## RhC$_2$O$_5$ [P2$_1$/c]
r2SCAN+rVV10 results
E$_f$: -1.2 eV atom⁻¹

## DyV$_2$O$_4$ [I4$_1$md]
r2SCAN+U results
remark: 4f moments left out
largest site-resolved magnetic moment: 1.86 Bohr magnetons
saturation magnetization: 0.00 T
lowest energy among non-FM spin configurations, referenced to FM: -36 meV per magnetic atom

## NiHfO$_3$ [R-3]
r2SCAN+U results
V/N: 11 A^3/atom

## BaNi$_2$Fe$_2$N$_4$ [Pm]
r2SCAN meta-GGA results
E$_f$: -0.3 eV atom⁻¹

## MnCoAsF [P4/nmm]
r2SCAN+rVV10 results
remark: the magnetic order is undecided
magnetic moment: 0.0 μ_B/atom

## CoNi6Ga [R-3m]
r2SCAN meta-GGA results
V/N: 11 A^3/atom

## V$_3$Mn$_2$Co [P-3m1]
r2SCAN meta-GGA results
V/N: 12 A^3/atom

## BiPtRhIrO$_6$ [Cccm]
r2SCAN meta-GGA results
magnetic moment: 0.0 μ_B/atom

## ZnMo4O8 [C2]
r2SCAN+U results
bulk elastic modulus: 117 GPa

## FeVO4 [Cmcm]
r2SCAN+U results
largest site-resolved magnetic moment: 3.99 Bohr magnetons
saturation magnetization: 0.00 T
lowest energy among non-FM spin configurations, referenced to FM: -23.1 meV per magnetic atom
lab value: FeVO4 (P-1): ordered moment 4.51 μB (for Fe, the largest of three sites, along the ellipse's major axis, at 2 K, by neutron diffraction)

## Al$_3$C [P2$_1$/c]
r2SCAN meta-GGA results
E$_f$: -0.1 eV atom⁻¹

## SrTiTeO5 [P21/m]
r2SCAN meta-GGA results
magnetic moment: 0.0 μ_B/atom

## ThMn2B2 [I4/mmm]
r2SCAN meta-GGA results
bulk elastic modulus: 132 GPa

## Sr$_8$CaAu$_6$O$_{12}$ [P-42$_1$c]
r2SCAN meta-GGA results
magnetic moment: 0.0 μ_B/atom

## Ca2Pd2O5 [P21/c]
PET-MAD, harmonic, on a structure that the potential relaxed and DFT didn't results
lowest zone-center optical phonon frequency (MLIP, imaginary shown as negative): 90 cm⁻¹
highest Γ-point phonon frequency without LO-TO splitting (machine-learning potential): 598 cm⁻¹
lowest phonon frequency at cell-doubling wavevectors from a machine-learning potential (negative if imaginary): 50 cm⁻¹
frequency of the most unstable phonon mode with a machine-learned interatomic potential (negative, or 0 if all modes are stable): 0 cm⁻¹
upper limit of the phonon spectrum predicted by an ML potential: 608 cm⁻¹
average vibrational frequency calculated with a machine-learned force field: 338 cm⁻¹

## BaVSi$_2$O$_6$ [I4/m], double counting: following, bands: pbesol, kelvin: 600
PBEsol+DMFT at 600 K results
relative contribution of one type of magnetic ion to the states at the poorer band edge (DMFT): 0.00 %

## PdHf2O5 [P-1]
r2SCAN meta-GGA results
theoretical density: 9.45 g/cm3
formation energy with respect to competing phases: 89 meV atom⁻¹
E$_{coh}$: 6.79 eV atom⁻¹
total density of states (TDOS) at E$_F$: 0.09 per eV per atom

## Sc$_3$Se$_3$S [P2$_1$/m]
r2SCAN+rVV10 results
magnetic moment: 0.0 μ_B/atom

## CuMgNiCoSe$_4$ [R3m]
r2SCAN+rVV10 results
remark: the magnetic order is undecided
largest site-resolved magnetic moment: 0.75 Bohr magnetons
saturation magnetization: 0.03 T
magnitude of the spin polarization at the Fermi level: 7 %
lowest energy among non-FM spin configurations, referenced to FM: 0.0 meV per magnetic atom

## TlPtAlSe4 [P-1, No. 2], spin-unpolarized
r2SCAN+rVV10 results
V/N: 25 A^3/atom

## (11-20) Th$_4$Ir$_7$Cu surface [R-3m]
r2SCAN meta-GGA results
vacuum work function: 3.9 eV

## AgGeAsO$_6$ [P312]
r2SCAN meta-GGA results
theoretical density: 6.19 g/cm3
formation energy with respect to competing phases: 107 meV atom⁻¹
E$_{coh}$: 4.02 eV atom⁻¹

## ScZn$_2$Ga [Cmcm]
r2SCAN meta-GGA results
magnetic moment: 0.0 μ_B/atom

## Mn3P2 [C2/m]
r2SCAN+rVV10 results
magnetic moment: 0.0 μ_B/atom

## DyFeO$_3$ [R3c]
r2SCAN meta-GGA results
V/N: 12 A^3/atom
lab value: DyFeO3 (Pnma): volume 11.31 Å³/atom (293 K, diffraction)

## Mo2CrAl3Ge3 [Fdd2]
r2SCAN meta-GGA results
largest site-resolved magnetic moment: 2.65 Bohr magnetons
saturation magnetization: 0.26 T
magnitude of the spin polarization at the Fermi level: 34 %
lowest energy among non-FM spin configurations, referenced to FM: 14 meV per magnetic atom

## Y$_2$Mn$_2$O$_5$ [P-3m1]
r2SCAN+U results
E$_f$: -3.0 eV atom⁻¹

## Fe3Ge2 [R-3m]
r2SCAN meta-GGA results
theoretical density: 7.53 g/cm3
formation energy with respect to competing phases: 24 meV atom⁻¹
E$_{coh}$: 4.39 eV atom⁻¹
total density of states (TDOS) at E$_F$: 0.51 per eV per atom

## Li$_2$AgF$_6$ [P2$_1$/c]
r2SCAN meta-GGA results
theoretical density: 3.77 g/cm3
formation energy with respect to competing phases: 13 meV atom⁻¹
E$_{coh}$: 3.22 eV atom⁻¹

## LuFe$_2$GeC [Cmcm]
r2SCAN meta-GGA results
theoretical density: 9.04 g/cm3
E$_{coh}$: 5.39 eV atom⁻¹
total density of states (TDOS) at E$_F$: 0.261 per eV per atom

## Mn$_2$NiGa [P4/nmm]
r2SCAN meta-GGA results
V/N: 13 A^3/atom

## Ti$_3$Ni$_2$B$_6$ [Cmmm]
r2SCAN meta-GGA results
magnetic moment: 0.0 μ_B/atom